r2SCAN meta-GGA gives Al2O3: α-Al2O3 with 1 C and 1 N added, and 1 Al and 2 O removed, structure bc6945 an energy change from the start of -1.62 eV. r2SCAN meta-GGA predicts that rhombohedral InAlF₆ [#148] has a D_calc of 4.26 g/cc, an energy above the convex hull of competing phases of 0 meV atom⁻¹ and a cohesion energy of 4.75 eV per atom. HSE06 hybrid DFT predicts that orthorhombic Tl(BF₄)F₂ [#62] has a computed direct gap E_g^dir of 4.87 eV. HSE (33% exact exchange) defect energies in mass action gives AlSb, doped with 10^18.5 cm⁻³ Ge, grown at 900 °C with anion share 0 a log₁₀ of the free-hole density n_h in cm⁻³ of 18.50, a log₁₀ of the solubility C_sol in cm⁻³ of 19.99 and a supersaturation (μ − μ_sat) of -0.699 eV. r2SCAN meta-GGA predicts that hexagonal EuRh₆Sb₄ [#187] (remark: the magnetic order is undecided) has a magnetization M of 0.0 μB per atom. r2SCAN+rVV10 gives CsSbF6 [R-3] a hole self-trapping energy of 1.45 eV and a hole polaron level above the VBM of 4.20 eV. r2SCAN+D4 gives trigonal MoBS₃ [#164] a volume per atom of 17 Å^3/atom. Experiment gives InVO4 (Cmcm) a volume of 13.53 Å³/atom (diffraction). r2SCAN meta-GGA gives orthorhombic InVO₄ a volume per atom of 14 Å^3/atom.